With hybrid DFT (HSE06), we obtain for AsMg₂P₃Si₂ (C2) a calculated E_g^dir of 1.93 eV. Calculations on ZrP2Se6 (R3) with hybrid DFT (HSE06) yield a calculated E_g^dir of 2.52 eV. With hybrid DFT (HSE06), we obtain for BaP₂Si (I-42d) a calculated E_g^dir of 1.52 eV, a D_calc of 3.84 g/cc and an energy relative to the most stable decomposition products of 43 meV atom⁻¹. With r²SCAN+U, we obtain for MnO₁₁P₄ (P-1) a calculated E_g^dir of 4.17 eV. Calculations on F₆O₂PSb (P-1) with hybrid DFT (HSE06) yield a calculated E_g^dir of 6.95 eV. With hybrid DFT (HSE06), we obtain for BMgO₃Rb (P2₁3) a calculated E_g^dir of 6.34 eV. With hybrid DFT (HSE06), we obtain for RbSrF3 (R3c) a calculated E_g^dir of 8.32 eV and a calculated electronic band gap E_g with SOC included of 8.26 eV. Calculations on AsCdNa (P4/nmm) with hybrid DFT (HSE06) yield a calculated E_g^dir of 0.44 eV. Calculations on half-Heusler GePtTi (F-43m) with hybrid DFT (HSE06) yield a calculated E_g^dir of 2.57 eV. With hybrid DFT (HSE06), we obtain for Ba₂O₃Sr (P-3m1) a calculated E_g^dir of 3.69 eV. In experiments on Cd0.2Zn0.8S (alloy, F-43m), the band gap is 3.25 eV (film, 190 nm, optical absorption). Calculations on ordered Cd₀.₂Zn₀.₈S (Imm2) with hybrid DFT (HSE06) yield a calculated E_g^dir of 2.95 eV and a calculated electronic band gap E_g with SOC included of 2.94 eV. In experiments on BaGa2SiS6 (trigonal, R3), the band gap is 3.75 eV and the density is 3.622 g/cm³ (calculated from lattice parameters, X-ray). With hybrid DFT (HSE06), we obtain for BaGa2SiS6 (P1) a calculated E_g^dir of 4.03 eV, a D_calc of 3.52 g/cc and an energy relative to the most stable decomposition products of 5 meV atom⁻¹. With hybrid DFT (HSE06), we obtain for NaMgAs (P4/nmm) a calculated E_g^dir of 1.78 eV and a calculated electronic band gap E_g with SOC included of 1.68 eV. With hybrid DFT (HSE06), we obtain for Ca₂P₂S₆ (P2₁/c) a calculated E_g^dir of 4.26 eV. Calculations on O₂₀Sn₇Ti₃ (Cmmm) with hybrid DFT (HSE06) yield a calculated E_g^dir of 3.75 eV, a D_calc of 6.23 g/cc and an energy relative to the most stable decomposition products of 35 meV atom⁻¹. With hybrid DFT (HSE06), we obtain for FeTi₂O₅ (ferrous dititanate) (Cmcm) a calculated E_g^dir of 2.07 eV, a D_calc of 4.19 g/cc and an energy relative to the most stable decomposition products of -11 meV atom⁻¹. With hybrid DFT (HSE06), we obtain for N₃NaSi₂ (Cmc2₁) a calculated E_g^dir of 5.83 eV. Calculations on Bi₃Li₃Mg₅Pb (R3m) with hybrid DFT (HSE06) yield a calculated E_g^dir of 0.62 eV and a calculated electronic band gap E_g with SOC included of 0.12 eV. Calculations on BeCd₄Te₅ (Imm2) with hybrid DFT (HSE06) yield a calculated E_g^dir of 1.83 eV. With hybrid DFT (HSE06), we obtain for BiCl₄Li (Cmmm) a calculated E_g^dir of 3.79 eV. Calculations on BaBr₃Rb (R3c) with hybrid DFT (HSE06) yield a calculated E_g^dir of 5.69 eV and a calculated electronic band gap E_g with SOC included of 5.54 eV. Calculations on alpha-zinc metaphosphate with hybrid DFT (HSE06) yield a calculated E_g^dir of 7.19 eV. With hybrid DFT (HSE06), we obtain for Ag₂HgS₄Si (I-42m) a calculated E_g^dir of 1.69 eV. Calculations on AgBi₅S₈ (C2/m) with hybrid DFT (HSE06) yield a calculated E_g^dir of 0.88 eV, a D_calc of 6.51 g/cc and an energy relative to the most stable decomposition products of 4 meV atom⁻¹. With r²SCAN+U, we obtain for BaCaFe₄O₇ (Cc) a calculated E_g^dir of 1.70 eV. With hybrid DFT (HSE06), we obtain for Ca₃O₆Ru (P2₁/c) a calculated E_g^dir of 1.08 eV. Calculations on δ′-strontium metasilicate with hybrid DFT (HSE06) yield a calculated E_g^dir of 6.53 eV and a calculated electronic band gap E_g with SOC included of 6.51 eV. Experimentally, AgBC4N4 (P-43m) has a density of 1.964 g/cm³ (cubic, X-ray density). Calculations on AgBC₄N₄ (silver tetracyanoborate) (P-43m) with hybrid DFT (HSE06) yield a calculated E_g^dir of 6.21 eV, a D_calc of 1.91 g/cc and an energy relative to the most stable decomposition products of 583 meV atom⁻¹. Calculations on SrICl (Pnma) with hybrid DFT (HSE06) yield a calculated E_g^dir of 5.47 eV and a calculated electronic band gap E_g with SOC included of 5.20 eV. With hybrid DFT (HSE06), we obtain for RbDy2CuSe4 (Cmcm) (remark: 4f levels left out) a calculated E_g^dir of 1.95 eV. Calculations on AlAsGa₂Se₃ (Cm) with hybrid DFT (HSE06) yield a calculated E_g^dir of 1.48 eV and a calculated electronic band gap E_g with SOC included of 1.37 eV. Experimentally, Ag2Mo3O16Te3 (C2) has a band gap of 2.85 eV and a band gap of 2.85 eV. Calculations on Ag₂Mo₃O₁₆Te₃ (C2) with hybrid DFT (HSE06) yield a calculated E_g^dir of 3.40 eV and a calculated electronic band gap E_g with SOC included of 3.24 eV.